DFT results

Crystal	Symmetry	System	experiment	Method	Mean atomic volume [Å³ per atom]
Al2Te3	No. 8	-	-	SevenNet-0 (machine-learned potential)	32.6
Sr2N2Cl	No. 15	biaxial ε∥ = -1%, (001) plane	-	r²SCAN	19.7
MgO	No. 223	-	MgO (Fm-3m): volume = 9.34 Å³/atom (diffraction)	r²SCAN	14.4
MgCO3	No. 150	under uniaxial strain of -1% in the [0001] direction	unstrained MgCO3 (R-3c): volume = 9.32 Å³/atom (diffraction)	GGA-PBEsol	9.4
CdTa2O6	C2/m	-	-	GGA-PBEsol	13.3
BaPdGeSi2	No. 107	-	-	SevenNet-l3i5 (machine-learned potential)	21.2
MgPd2Ga	P63/mmc	-	-	r²SCAN	16.5
CoNi2	No. 139	biaxial ε∥ = -0.5%, (001) plane	-	optB88-vdW	10.7
TaW5	No. 65	-	-	r²SCAN	16.2
MgGeP2O8	No. 12	under uniaxial strain of +2% in the [001] direction	-	r²SCAN	10.6
Cu2TlAlSeS3	No. 1	-	-	HSE06	21.2
Nb2Ag	No. 140	-	-	PET-OMat-S (machine-learned potential)	18.6
YTeBr	No. 59	biaxial ε∥ = +2%, (001) plane	-	rVV10	36.1
K2PbHfTe4	No. 10	-	-	TPSSh	35.5
GaAl3SbAs3	No. 160	under uniaxial strain of -1.2% in the [1-100] direction	-	SCAN+rVV10	23.9
Y4Ir2AgAuC2	No. 139	-	-	r²SCAN	19.3
LiInSSe	I212121	-	-	SevenNet-0 (machine-learned potential)	25.2
K3ClBr2	P-3m1	-	-	MACE-MPA-0 (machine-learned potential)	35.9
Ti2WIn	No. 123	under uniaxial strain of +2% in the [110] direction	-	optB86b-vdW	17.4
chalcopyrite MgGeSb2	-	-	-	r²SCAN	31.4
Sr2GeSiN4	No. 82	-	-	HSE06	13.7
TiV5W2	No. 139	-	-	PET-MAD-S 1.6 (machine-learned potential)	14.5
KO	No. 12	-	KO (Cmce): volume = 19.10 Å³/atom (diffraction)	PET-OMat-S+D3(BJ) (machine-learned potential)	19.6
InB3N4	No. 215	biaxial ε∥ = -1%, (111) plane	-	r²SCAN	8.0